Computed values

Lu2ScAl9 (P-3m1, No. 164) | PET-MAD-S 1.6 (machine-learned potential) (remark: without LO-TO splitting) | highest-frequency Γ mode without LO–TO splitting 302 cm⁻¹
BaFe2S4 (P6322) | LAK | theoretical energy gap 1.57 eV
iron(III) tantalate (P21/c, No. 14) | GGA-PBE | maximum site-projected spin moment 3.834 Bohr magnetons [experiment: FeTaO4 (P42/mnm): ordered moment 2.96 μB (for Fe, 77 K)]
silver antimony selenide (R-3m, No. 166) | GGA-PBEsol | mass density 7.059 g cm⁻³ | average nearest-neighbor distance ⟨d_NN⟩ 2.815 Å | unit-cell edge length a 4.070 Å | lattice parameter c 19.07 Å | average distance from the Sb site to its 6 nearest neighbors 2.882 Å [experiment: density 6.6 g/cm³ (rhombohedral)]
Zr3WN4 (P-6m2) | r²SCAN | mean density of states in a window of roughly ±0.2 eV centred on E_F 0.350 states/eV per atom
PtAlPb (Imma, No. 74) | PET-OMat-S (machine-learned potential) | frequency of the lowest Γ-point optical mode (negative values denote imaginary frequencies) -48.17 cm⁻¹
ordered Ge0.25Si0.75 (P3m1, No. 156), at 1 GPa | revPBE | harmonic mean of the directional hole effective masses 0.197 m₀
Ge3Si3N8 (P-6), +1% biaxial strain in the (0001) plane | GGA-PBE | m_e* 0.35 m₀
ordered In0.6Ga0.4As0.2Sb0.8 (R3m, No. 160) | vdW-DF-cx (remark: doubtful) | mean density of states in a window of roughly ±0.2 eV centred on E_F 0.069 states/eV per atom
NbWS4 (P-6m2, No. 187) | rVV10 | mass density 5.807 g cm⁻³ | average nearest-neighbor distance ⟨d_NN⟩ 2.471 Å | unit-cell edge length a 3.292 Å | lattice parameter c 12.34 Å | average distance from the S site to its 3 nearest neighbors 2.471 Å
MoReS4 (Cm), +0.5% biaxial strain in the (100) plane | optB88-vdW | mean density of states in a window of roughly ±0.2 eV centred on E_F 0.462 states/eV per atom
FePdNi (Imm2, No. 44) | BLYP | cell volume per atom 13.5 Å3/atom
L10 NiPt (P4/mmm, No. 123), antiferromagnetic order between adjacent (100) planes | r²SCAN (remark: doubtful: it includes the strain energy of another functional's geometry) | total energy minus that of the run with ferromagnetic starting moments 78.12 meV per Ni atom
CaMnAsBi (I4/mmm), +4.5% biaxial strain in the (001) plane | GGA-PBEsol | maximum site-projected spin moment 3.551 Bohr magnetons
SnWO5 (Pm, No. 6), +0.5% biaxial strain parallel to (001) | PET-OMat-S (machine-learned potential) | total energy per atom referenced to zero strain 0.648 meV/atom | mean in-plane stress (negative in compression) 1.471 GPa
stishovite (SiO2) (P42/mnm) | GW (G0W0 from PBE) | theoretical energy gap 7.55 eV [experiment: optical gap 8.75 eV (single crystal, 290 K, optical absorption threshold)]